{"compound": "Cd4PbTe5", "space_group": "R-3m", "method": "DFT-r2SCAN", "cell volume per atom [Å³ per atom]": 29.3}
{"compound": "Al2NSn", "space_group": "P63/mmc", "method": "SG4", "ΔEf [eV/atom]": -0.25}
{"compound": "SrCu3InS4", "space_group": "Ama2", "method": "TASK", "effective mass of electrons [m0]": 0.32}
{"compound": "zinc-blende BeTe", "method": "GLLB-SC", "effective mass of electrons [m0]": 0.36}
{"compound": "Au3CuSc4", "space_group": "P4/mmm", "system": "+0.75% biaxial strain parallel to (001)", "method": "mBEEF", "theoretical electronic band gap [eV]": 0.00}
{"compound": "CoFeGaRu", "space_group": "F-43m", "method": "v2-sregTM", "DOS within ~0.4 eV of EF [states/eV per atom]": 0.694, "spin polarization P close to the Fermi level [%]": 22.72, "largest atomic spin magnetic moment [μ_B]": 2.758}
{"compound": "CrN4NbV2", "space_group": "Cmmm", "method": "MS-B86bl", "remark": "doubtful: it includes the strain energy of another functional's geometry", "ΔEf [eV/atom]": -0.74}
{"compound": "AsNpS", "space_group": "P4/nmm", "system": "+0.5% biaxial strain parallel to (001)", "method": "DFT-PBEsol", "DOS within ~0.2 eV of EF [states/eV per atom]": 1.788, "spin polarization P close to the Fermi level [%]": 84.91, "largest atomic spin magnetic moment [μ_B]": 3.544, "energy relative to the unstrained structure [meV/atom]": 0.834, "⟨σ∥⟩ (tension positive) [GPa]": 1.381}
{"compound": "ordered GeSe0.5Te0.5", "system": "free-standing 2D crystal", "method": "DFT-PBEsol", "hole effective mass mh* harmonically averaged over directions [m0]": 0.121}
{"compound": "C6H8N2", "space_group": "P21/c", "system": "at a pressure of 4.5 GPa", "method": "DSH", "theoretical electronic band gap [eV]": 5.16}
{"compound": "Ge2Mo", "space_group": "P6222", "system": "-0.75% biaxial strain parallel to (0001)", "method": "DFT-HSE06", "theoretical electronic band gap [eV]": 0.41, "measured": "unstrained Ge2Mo (phase not stated): band gap 0 eV (metallic, no gap)"}
{"compound": "C4Nb2TiW", "space_group": "P3m1", "method": "DFT (LDA)", "ΔEf [eV/atom]": -0.04}
{"compound": "Al3Zn3Zr2", "space_group": "Pmmm", "system": "(100) biaxial strain, ε∥ = +1.5%, ε⊥ = 0", "method": "GAM", "DOS within ~0.2 eV of EF [states/eV per atom]": 0.321, "energy relative to the unstrained structure [meV/atom]": 5.398, "⟨σ∥⟩ (tension positive) [GPa]": 3.727}
{"compound": "B2 NiTi", "space_group": "Pm-3m", "method": "mBEEF", "cell volume per atom [Å³ per atom]": 13.2, "measured": "NiTi (P21/m): volume 13.69 Å³/atom (diffraction)"}
{"compound": "Cd3Zn2Se2Te3", "space_group": "R3m", "system": "+4.5% shear strain between [1-100] and [0001]", "method": "DFT-r2SCAN", "average distance from each atom to its closest neighbor [Å]": 2.628, "shortest Zn–neighbor distance in the first coordination shell [Å]": 2.452, "maximum distance from Zn to its first-shell neighbors [Å]": 2.688}
{"compound": "YScTi2V2Ir4", "space_group": "C222", "method": "DFT-r2SCAN", "theoretical electronic band gap [eV]": 0.00}